Simulation summary

CsLu7S11 [Cmce], on the r2SCAN+rVV10 structure by mBJ => computed least direct gap 2.86 eV
tetragonal PbTiO3 [P4mm] by HSE06 => computed least direct gap 3.96 eV
monoclinic HfO2 [P2_1/c], on the r2SCAN structure by PBE0 => computed least direct gap 6.52 eV; vs observed: smallest direct gap 5.61 eV (monoclinic, powder, 300 K, diffuse reflectance)
alpha-Cd3P2 by PBE0 => computed least direct gap 1.27 eV; vs observed: band gap 0.56 eV (tetragonal, low temperature, from Kane-model analysis, optical measurements)
rocksalt PbSe [Fm-3m] by HSE06 => computed least direct gap 0.77 eV; vs observed: smallest direct gap 0.29 eV (rocksalt, 300 K)
La2ZrS5 (lanthanum zirconium sulfide) [Pnma] by vdW-DF3-opt2 => computed least direct gap 1.07 eV
α-Zn3P2 [P42/nmc], on the r2SCAN structure by LC-ωPBE => computed least direct gap 5.41 eV; vs observed: band gap 1.5 eV (tetragonal, direct)
powellite (MoCaO4) by HSE06+D3 => computed least direct gap 5.04 eV; vs observed: band gap 4.76 eV (single crystal, optical absorption edge)
Pb2O3 (lead oxide) [P2_1/c], on the r2SCAN structure by DD-r²SCANH with spin-orbit coupling => computed least direct gap 2.43 eV
GdFe3(BO3)4 [R32], on the r2SCAN+U structure by r²SCAN0 => computed least direct gap 5.22 eV
monoclinic Bi2O3, on the r2SCAN structure by G0W0@r²SCAN, plus r²SCAN's shift by spin-orbit coupling => computed least direct gap 3.41 eV; vs observed: Bi2O3 (β, tetragonal, P-421c): band gap 2.58 eV
AsSeI [P2_1/c] by r²SCAN+rVV10 => computed least direct gap 1.64 eV